Computed values

* Cr2Mn3Ga [P-3m1]: r2SCAN volume 14.3 Å³/atom
* monoclinic KTa₂Te₄ [C2/m, no. 12]: r²SCAN+rVV10 density 7.33 g/cm³, energy above competing phases 5 meV/atom, cohesive energy 4.56 eV/atom, states at Fermi level 0.48 per eV per atom
* tetragonal SrCaMg [P4/nmm, no. 129]: r²SCAN+rVV10 density 2.16 g/cm³, energy above competing phases 28 meV/atom, cohesive energy 2.03 eV/atom, states at Fermi level 1.13 per eV per atom
* monoclinic Mg₂GaSbN₄ [Pc, no. 7]: HSE06 calculated band gap 2.89 eV
* orthorhombic MgRu₂P [Cmcm, no. 63], spin-restricted: r2SCAN volume 14.0 Å³/atom
* cubic SrNiO₃: r2SCAN ratio of the second-greatest to the greatest of the three principal plasma energies 1, share of sunlight that a flat surface absorbs 42 %, transmittance of daylight through a film 200 nm thick 0.00 %, plasmonic quality −ε1/ε2 at 555 nm 0.92, reflectance at 555 nm 55 %, contrast of the reflectance between polarisations at 555 nm 0 points
* cubic Pm₂AgHg [Fm3̄m, no. 225]: r²SCAN+rVV10 (remark: 4f moments left out) net moment 0.00 μB/atom
* tetragonal NaTbO₂ [I4₁/amd, no. 141]: HSE06 (remark: 4f levels left out) calculated least direct gap 5.64 eV, calculated band gap with spin-orbit coupling 5.57 eV
* orthorhombic ErSi [Cmcm, no. 63], (111) surface: r²SCAN+rVV10 surface energy 1.42 J/m2
* monoclinic PtAs [P2₁/c, no. 14]: HSE06 with spin-orbit coupling band gap by HSE06 with spin-orbit coupling 0.00 eV, inversion energy by HSE06 (negative if inverted) 0.33 eV
* orthorhombic Cs₂Se₃ [Cmc2₁, no. 36]: HSE06 with spin-orbit coupling band gap by HSE06 with spin-orbit coupling 1.51 eV
* wurtzite-derived Zn₂SbN₃: HSE06 calculated band gap 1.51 eV; vs experiment: Zn2SbN3 (alloy, P63mc): band gap 1.55 eV (film, 4.25 K, near-band-edge photoluminescence)
* tetragonal PtAlO₄ [I4₁md, no. 109]: r2SCAN (remark: without scattering by electrons or spins) lattice thermal conductivity along a at 300 K by the Boltzmann equation in r2SCAN 40.09 W/(m K), lattice thermal conductivity along b at 300 K by the Boltzmann equation in r2SCAN 40.09 W/(m K), lattice thermal conductivity along c at 300 K by the Boltzmann equation in r2SCAN 43.92 W/(m K), mean lattice thermal conductivity with one isotope of each element at 300 K by the Boltzmann equation in r2SCAN 41.68 W/(m K), lattice thermal conductivity in its best direction at 300 K by the Boltzmann equation in r2SCAN 43.92 W/(m K)
* orthorhombic Ag₂(NO₃)Cl [Pnma, no. 62]: BSE on r²SCAN linear dichroism of the O K edge 4.098 Mb, depth of the O K edge's first peak under the conduction band by the Bethe-Salpeter equation 3.0 eV
* rhombohedral HgCd₄S₅ [R3m, no. 160]: r2SCAN lattice thermal conductivity in its best direction at 300 K by the Boltzmann equation in r2SCAN 3.17 W/(m K)
* rhombohedral KTmS₂ [R3̄m, no. 166]: HSE06 (remark: 4f levels left out) calculated band gap 3.28 eV
* rhombohedral In₂Ti₅N₃ [R3̄m, no. 166]: phonons alone in r²SCAN, at 300 K mean free path of electrons at 300 K in r2SCAN, with any correction for spin-orbit coupling 3.7 nm, phonon-limited resistivity at 300 K in r2SCAN, with any correction for spin-orbit coupling 59.30 μΩ cm
* tetragonal Cd₄ZnTe₅ [I4̄, no. 82], temperature: 300: HSE06 lattice thermal conductivity along c at 300 K by the Boltzmann equation in HSE06 4.94 W/(m K)
* 211 MAX phase Ti₂AlC, wavelength: 555, thickness: 200: PBEsol, for the best-conducting or the mean polarisation (remark: above a zero of ε1 at 1.59 eV that is too damped to count) energy of the lowest plasmon for the best-conducting or the mean polarisation 16.38 eV
* tetragonal Ca₄Zn₂N [I4₁/amd, no. 141]: r2SCAN largest atomic moment 0.09 μB, magnetisation 0.00 T, size of the spin polarisation at Fermi level 0.00 %, lead of parallel spins over the best other order -34 meV per magnetic atom
* PbZrO4 [P2/c], temperature: 900, bands: hse06, carriers: electrons, doping: 19: AMSET without the carriers' screening of phonons (r²SCAN's bands fitted to HSE06's, with spin-orbit coupling) mobility of electrons at 900 K by AMSET 5 cm²/(V s), mobility of electrons at 900 K by AMSET along the second-best axis 7 cm²/(V s), share of polar phonons in the pure crystal's scattering of electrons at 900 K 96 %, rate at which polar phonons scatter electrons in the pure crystal at 900 K 458.2 per ps, mobility with 10¹⁹ electrons per cm³ at 900 K by AMSET 5 cm²/(V s), conductivity with 10¹⁹ electrons per cm³ at 900 K by AMSET 8 S/cm
* monoclinic LiMn₃O₆ [Cm, no. 8], (001) surface: r2SCAN (remark: may be polar) surface energy 1.01 J/m2
* trigonal Li₂CeAs₂ [P3̄m1, no. 164], temperature: 300: HSE06 lattice thermal conductivity in its best direction at 300 K by the Boltzmann equation in HSE06 14.45 W/(m K), mean lattice thermal conductivity with one isotope of each element at 300 K by the Boltzmann equation in HSE06 12.11 W/(m K), share of the heat-carrying phonons' scattering that is by four-phonon collisions at 300 K by the Boltzmann equation in HSE06 10.3 %, free path beyond which half of the heat is carried at 300 K by the Boltzmann equation in HSE06 58.2 nm, lattice thermal conductivity along a at 300 K by the Boltzmann equation in HSE06 14.45 W/(m K), lattice thermal conductivity along b at 300 K by the Boltzmann equation in HSE06 14.45 W/(m K)
* MnFe2Co3 [P4/mmm]: r²SCAN+DMFT at 600 K with a fixed double counting, paramagnetic, from the conductivity under 0.5 eV plasma energy of the conductivity under 0.5 eV by DMFT 4.82 eV
* Ag2CdSnTe4 [I-42m]: HSE06+D3 calculated least direct gap 0.70 eV, calculated band gap with spin-orbit coupling 0.46 eV, density 6.18 g/cm³, energy above competing phases 51 meV/atom
* orthorhombic TlSn₃Te₄ [Cmmm, no. 65], (010) surface: r²SCAN+rVV10 surface energy 0.34 J/m2
* monoclinic Mn₄Al₃ [C2/m, no. 12]: r2SCAN bulk modulus 75 GPa
* HfIrCu [Cmcm]: phonons alone in r²SCAN, at 300 K mean free path of electrons at 300 K in r2SCAN 6.7 nm
* arsenopyrite (FeAsS): r2SCAN net moment 0.00 μB/atom
* AlB2-type ScB₂ [P6/mmm, no. 191], (112̄2) surface: r2SCAN surface energy 2.72 J/m2
* monoclinic TlCuTiSe₃ [P2₁/m, no. 11]: HSE06 volume 23.3 Å³/atom
* hexagonal SrIn₂P₂ [P6₃/mmc, no. 194]: AMSET without the carriers' screening of phonons (r²SCAN's bands fitted to HSE06's, with spin-orbit coupling) share of polar phonons in the pure crystal's scattering of electrons at 600 K 97 %, ratio of the best axis's peak power factor with electrons at 600 K by AMSET to the worst axis's at that doping 25.1, peak power factor with electrons at 600 K by AMSET along the best axis 59.9 μW/(cm K²), conductivity with 10¹⁹ electrons per cm³ at 600 K by AMSET 266 S/cm, mobility with 10¹⁹ electrons per cm³ at 600 K by AMSET 166 cm²/(V s)